DFT results

r²SCAN run on FH4N-I, under 6 GPa finished: volume = 7.9 Å³/atom; vs expt.: FH4N (P63mc) at ambient pressure: volume = 10.17 Å³/atom (diffraction)